crystal & symmetry & system & measured & theory & computed minimum direct band gap [eV] \\
\hline
Ag2AlGaS4 & I-4 & - & - & HSE06@PBE & 2.691 \\
MgSn2ZnO4 & P4mm & - & - & AM05 & 1.487 \\
cubic BaTiO3 & Pm-3m & - & band gap 3.41 eV (thermal gap from high-temperature equilibrium conductivity (above 600 C), conductivity minimum vs PO2) & GW (G0W0 from PBE) & 3.190 \\
TaSbO5 & Pm & - & - & GW (G0W0 from PBE) & 4.065 \\
GeSi9 & I-4 & -1.6% biaxial strain in the (001) plane & - & GFN1-xTB (tight binding) & 0.747 \\
InP & R-3m & P = 12 GPa & InP (F-43m) at ambient pressure: band gap 1.42 eV (Varshni fit to 0 K) & GW (G0W0 from PBE) & 1.533 \\
NaZnAs & P4/nmm & (001) plane strained biaxially by +0.75% & - & DFT-r2SCAN & 0.829 \\
SrMgFeH6 & F-43m & on the lattice of BaMgFeH6 & - & PBE0 & 4.263 \\
HfGe2SiO8 & Cmmm & ε_[010] = +1.2%, uniaxial & - & HSE06@PBE & 4.147 \\
ordered Mo0.5W0.5S2 & P-6m2 & - & Mo0.5W0.5S2 (alloy, P63/mmc): smallest direct gap 1.85 eV (photoluminescence) & DFT-HSE06 & 2.006 \\
ordered GaSe0.75S0.25 & P3m1 & - & - & B3LYP & 2.083 \\
CSiO4 & P-6m2 & - & - & DFT (LDA) & 5.410 \\
WMo3S2Te6 & Imm2 & ε_[100] = -2.25%, uniaxial & - & DFT-PBE & 0.553 \\
InAl2As2Sb & Imm2 & ε_[001] = -1%, uniaxial & - & DFT-r2SCAN & 0.921 \\
Sb4S3Te3 & - & sheet & - & HSEsol & 1.382 \\
Sc3Si2N3O4 & I-4m2 & - & - & DFT (LDA) & 2.188 \\